DFT results

| formula | symmetry | case | method | remark | result | measured |
|---|---|---|---|---|---|---|
| BiSb3Te6 | Pm | - | MACE-MPA-0+D3(BJ) (machine-learned potential) | - | shear modulus (VRH average) 17.66 GPa; Hill-averaged Young's modulus 45.80 GPa; Hill-averaged Poisson ratio 0.297 | BiSb3Te6 (alloy, R-3m): Young's modulus 52 GPa (ultrasonic pulse-echo); Bi0.5Sb1.5Te3 (alloy, R-3m): shear modulus 21.1 GPa (initial sample before powdering, 4 mass% excess Te, ultrasonic), Poisson's ratio 0.292 (initial sample before powdering, 4 mass% excess Te, ultrasonic) |
| CaCu5-type LaNi5 | P6/mmm | - | SCAN | - | mean density of states in a window of roughly ±0.4 eV centred on EF 0.799 states/eV per atom; spin polarisation near the Fermi level -49.54 %; max. atomic spin moment ms 0.444 μB | - |
| MnMoN2 | P63/mmc | (11-20) surface, 4.2 Å film | GGA-PBE | doubtful | electron work function 4.2 eV | - |
| rhombohedral PbSb2Te4 | R-3m, rhombohedral | atomically thin sheet, thickness 1 layer | r2SCAN+rVV10 | - | VBM depth below vacuum 5.2 eV | - |
| MgZnSe2 | - | film, in (11-20) orientation,, slab thickness of about 10 Å | GGA-PBEsol | - | a-axis lattice constant 6.711 Å; unit cell dimension b 7.077 Å; average nearest-neighbor distance 2.445 Å; vertical distance between the top and bottom atoms 8.677 Å | - |
| tetragonal diindium pentatelluride (In2Te5) | I4/m, tetragonal | - | MACE-MPA-0 (machine-learned potential) | - | bulk modulus B 13 GPa | - |
| trigonal InGaBi2(11-20) slab | P3m1, trigonal | 9.4-Å-thick slab | GGA-PBE | - | average nearest-neighbor distance 2.817 Å; slab thickness between the outermost nuclei 7.877 Å; shortest interatomic distance 2.754 Å | - |
| TaNbWSe4S2 | - | neutral Se vacancy (V_Se) (site 2 of 4) in a sheet, pure-element reservoirs, 27-atom supercell | GGA-PBE | doubtful: it includes the strain energy of another functional's geometry | formation energy 2.6 eV | - |
| orthorhombic zinc metatitanate (ZnTiO3) | Pna21, orthorhombic | (010)-oriented surface, 7.6-Å-thick slab | GGA-PBE | - | E_surf 0.9 J/m^2 | - |
| tetragonal In2GaAs3 | I-4m2, tetragonal | neutral Ga vacancy (V_Ga), pure-element reservoirs, 30-atom supercell | PET-OMAD-S (machine-learned potential) | - | formation energy 3.0 eV | - |
| NiAs-type SnCu | P63/mmc | neutral Sn-on-Cu antisite, 32-atom cell | GGA-PBEsol | doubtful | mean density of states in a window of roughly ±0.4 eV centred on EF 0.330 states/eV per atom | - |
| hexagonal LiCu2Sn(10-10) slab | P63/mmc, hexagonal | 7.3-Å-thick slab | DFT-LDA | - | E_surf 1.7 J/m^2 | - |